[DFT (PBEsol)] rutile HfO2 (remark: without LO-TO splitting): highest optical phonon frequency at Γ = 782 cm^-1 [expt.: HfO2 (P21/c): highest zone-centre phonon = 773 cm⁻¹ (Raman scattering)]
[AM05] WCrO6 (P4/mmm, tetragonal): mean density of states in a window of roughly ±0.2 eV centred on EF = 0.412 states/eV per atom
[GW (G0W0 from PBE)] InBN2 (P3m1): calculated Eg = 1.52 eV
[DFT (PBE)] SrAl2ZrO6 (Imm2, orthorhombic), +1.6% isotropic strain within the (001) plane: length of lattice vector a = 5.451 Å, unit-cell parameter b = 7.638 Å, lattice parameter c = 5.224 Å, density = 5.021 g/cm³, average nearest-neighbor distance = 1.982 Å, distance from aluminum to the closest atom in its first coordination shell = 1.863 Å
[DFT (PBEsol)] NaH (Fm-3m, cubic): length of lattice vector a = 4.792 Å, density = 1.449 g/cm³, average nearest-neighbor distance = 2.396 Å, distance from sodium to the closest atom in its first coordination shell = 2.396 Å, longest Na bond length in the first coordination shell = 2.396 Å [expt.: a = 4.879 Å (fcc), density = 1.396 g/cm³ (rock-salt)]
[DFT (PBE)] NbP (I41md, tetragonal), (100) plane strained biaxially by +1.5%, remaining dimensions unchanged: energy difference ΔE with respect to the unstrained lattice = 9.199 meV/atom, average of the two in-plane principal stresses (tension taken as positive) = 5.872 GPa
[DFT (PBE)] Ru3O8 (Cmmm, orthorhombic): mean atomic volume = 11.1 Å³/atom
[DFT (PBE)] Sc4InN5 (C2/m, monoclinic): effective mass of electrons = 0.42 m_e